Calculated properties

Crystal, Symmetry, Case, Method, Remark, Result, lab value
GeSSe, "Pmm2, #25", "two-dimensional (2D) nanosheet, thickness of 2 layers", HISS, -, calculated min. direct gap 1.511 eV, -
Cr5B2Ge, I4/mcm, "neutral C interstitial, 32-atom cell", DFT-HSE06, -, mean density of states in a window of roughly ±0.4 eV centred on E_F 0.559 states/eV per atom, -
Sr₃Ga₄(100), "Immm, #71", 10.7 Å slab, r2SCAN+D3(BJ)-ATM, -, surface energy σ 0.94 J m⁻², -
K2MoO3S, C2/m, "neutral O vacancy (2-fold site), 28-atom cell", DFT-HSE06, -, calculated widest band gap in the vicinity of the Fermi level 2.287 eV; calculated E_LUMO − E_HOMO 2.287 eV, -
HfIrCoIn(110), "F4̄3m, #216", 9.0 Å slab, DFT-PBEsol, "doubtful: the cells may be in different spin or electronic states, so their differences needn't come from the stated change", total magnetic moment per atom 0.03 Bohr magnetons per atom, -
CaIrO3-type MgGeO₃, -, "gallium dopant on a magnesium site, sublattice concentration 1/6", N12, -, calculated widest band gap in the vicinity of the Fermi level 2.292 eV; calculated E_LUMO − E_HOMO 0.000 eV, "undoped MgGeO3 (Pbca): optical gap 5.68 eV (polycrystal, 295 K, diffuse reflectance)"
Sc₂SnGeSb₂Te₈, "Pm, #6", -, r2SCAN+rVV10, -, mean atomic volume 30.7 A^3/atom, -
Sc₂PbZrO₆, "R3, #146", "neutral vacancy on the scandium sublattice (site 2 of 2), 70-atom supercell", DD-RSH-CAM, doubtful, calculated widest band gap in the vicinity of the Fermi level 2.253 eV, -
ReI₃, "P2₁/m, #11", -, DD-r2SCANH, -, calculated widest band gap in the vicinity of the Fermi level 1.545 eV; calculated E_LUMO − E_HOMO 1.545 eV, -
MgNi2P2, I4/mmm, "(100) surface, 7.6 Å film", OFR2, -, mean density of states in a window of roughly ±0.2 eV centred on E_F 0.470 states/eV per atom, -
CrB-type ScSi(100), "Cmcm, #63", 9.9 Å slab, vdW-DF3-opt2, -, calculated band gap E_g 0.00 eV, "bulk ScSi (Cmcm): band gap 0 eV (metallic, no gap)"
WCo(101̄0), "P6₃/mmc, #194", 4.1 Å slab, DFT-PBEsol, -, WF 4.67 eV, -